DFT results

LDA run on LaYSeS in R3m, (11-20) surface, 16.1 Å film finished: work function = 2.90 eV
vdW-DF-cx run on MgSc2B6 (10-10) in P6/mmm, t_film = 4.7 Å finished: work function = 4.23 eV
r2SCAN run on Ba2PtGa (11-20) in R3m, t_film = 4.5 Å finished: work function = 2.34 eV
r2SCAN run on CuSn2 (111) in Fm-3m, t_film = 14.8 Å finished: work function = 4.25 eV
r2SCAN+D3(BJ) run on Mg3ZnAl (110) in C2/m, t_film = 4.2 Å finished: work function = 3.54 eV
LDA run on RhSb3S8 in R-3m, isolated sheet, N = 2 layers finished: work function = 5.41 eV
vdW-DF3-opt2 run on Ti5In2Bi (100) in I4/mmm, t_film = 10.4 Å finished: work function = 4.22 eV
HISS run on MoCoGa (110) in F-43m, t_film = 5.9 Å finished: work function = 4.19 eV
HSE06 run on CoPt2Ni (10-10) in R-3m, t_film = 7.7 Å finished: work function = 4.79 eV
vdW-DF3-opt1 run on PtAu3, (11-20) slab, film thickness ~7 Å, {110}-oriented with respect to the parent cubic axes, Pd in place of the outermost Au finished: work function = 5.00 eV
r2SCAN+SOC run on TiTaNbIr (110) in F-43m, t_film = 11.2 Å finished: work function = 4.46 eV
HSE06 run on Fe3PtNi3 in I4mm, (100) surface, 6.4 Å film (remark: doubtful: the cell's symmetry or starting geometry may have kept it from a lower structure) finished: work function = 4.15 eV
optB86b-vdW run on BaMg2AgZn (100) in I4mm, t_film = 4.6 Å finished: work function = 2.97 eV
HSE12s run on InGaBi2 (110) in C2/m, t_film = 4.3 Å (remark: doubtful) finished: work function = 4.01 eV
MVS run on Rh8In (110) in I4/mmm, t_film = 11.5 Å finished: work function = 4.86 eV
PBEsol run on hafnium diantimonide (010) in Pnnm, t_film = 3.7 Å finished: work function = 4.23 eV
HSE06 run on FeCo3Ni2 in P3m1, (11-20) surface, 7.4 Å film finished: work function = 4.17 eV
vdW-DF-C09 run on La4SnSe3 (100) in I4/mmm, t_film = 15.4 Å finished: work function = 2.68 eV
r2SCAN-L run on Y3Au2Ge4 (001) in C2/m, t_film = 16.0 Å finished: work function = 4.07 eV
r2SCAN run on Sc2PtSn, (110) film, about 9 Å thick (on the ordered crystal's own axes), with Y for the outermost Sc finished: work function = 3.33 eV
PBEsol run on C40 TaSi2 in P6422, (11-20) surface, 7.9 Å film finished: work function = 4.36 eV [observed: TaSi2 (P6422): work function = 4.75 eV]
PBEsol run on ScInAl in P-6m2, (11-20) surface, 13.9 Å film finished: work function = 4.26 eV
N12 run on Sc2NbZn (110) in P4/mmm, t_film = 4.3 Å finished: work function = 3.28 eV
vdW-DF run on CaNi2In2 (100) in I4/mmm, t_film = 6.5 Å finished: work function = 3.73 eV
PBEsol run on LiVF4 (100) in Cmmm, t_film = 9.6 Å finished: work function = 6.85 eV
HSE06 run on tetratantalum hafnium pentacarbide (001) in I4/m, t_film = 8.9 Å finished: work function = 3.40 eV
r2SCAN+D3(BJ) run on Hf2TaS3Se3 in R3, isolated sheet, N = 2 layers (remark: doubtful) finished: work function = 5.01 eV
N12 run on La2RhAl4Ge2 in I4/mmm, (100) surface, 4.3 Å film finished: work function = 3.29 eV
BEEF-vdW run on Mn2Ge, (10-10) slab, around 14 Å in thickness finished: work function = 4.52 eV
PBEsol run on Y3PS2 (11-20) in P-3m1, t_film = 7.8 Å finished: work function = 3.11 eV
HISS run on TiRh8, (110) film, about 11 Å thick ({100} on the underlying cubic axes) finished: work function = 4.75 eV
TM run on MoCr2 (10-10) in P63/mmc, t_film = 12.4 Å finished: work function = 4.51 eV